Calculated properties

Calculations on PdAl4Si in I41/amd with PBEsol yield an atomic volume of 17.3 Å3/atom.
Calculations on Zr4Rh4Bi3Sb in P-43m with LDA yield an atomic volume of 21.0 Å3/atom.
With LC-ωPBE, we obtain for MgHg5Se4Te2 in P3m1 (-1% biaxial strain in the (0001) plane) an atomic volume of 29.0 Å3/atom.
Calculations on BaTiAs2O8 in C2/m with SevenNet-0 (machine-learned potential) yield an atomic volume of 15.6 Å3/atom.
With HSE06, we obtain for PtAg8 in I4/mmm an atomic volume of 17.3 Å3/atom.
With HSE06, we obtain for Ag2MgGeS2Se2 in Fmm2 an atomic volume of 24.2 Å3/atom.
With r2SCAN, we obtain for L12 Pt3Ni in Pm-3m an atomic volume of 14.3 Å3/atom.
With r²SCAN+rVV10, we obtain for LuTiNO2 in I212121 an atomic volume of 11.1 Å3/atom.
Calculations on Pd2SSe in P-4m2 with LDA yield an atomic volume of 19.3 Å3/atom.
With HSE06, we obtain for WP4 in C2/c an atomic volume of 16.0 Å3/atom.
With HSE03+SOC, we obtain for AuGeBi in P3m1 an atomic volume of 24.4 Å3/atom.
With B3LYP, we obtain for Ga3AlP2Sb2 in Cmm2 (+1.5% uniaxial strain along [001]) an atomic volume of 25.6 Å3/atom.
Measurements on unstrained RuO2 (P42/mnm) find a volume of 10.46 Å³/atom (diffraction). With GFN1-xTB (tight binding), we obtain for RuO2 in P42/mnm (-1.5% biaxial strain in the (001) plane) an atomic volume of 10.3 Å3/atom.
With MACE-MPA-0 (machine-learned potential), we obtain for HfAu2Zn in Fm-3m an atomic volume of 17.9 Å3/atom.
With LDA, we obtain for TiV2N in P4/nmm an atomic volume of 11.1 Å3/atom.
Calculations on SrPdP in I41md with HSE12 yield an atomic volume of 21.5 Å3/atom.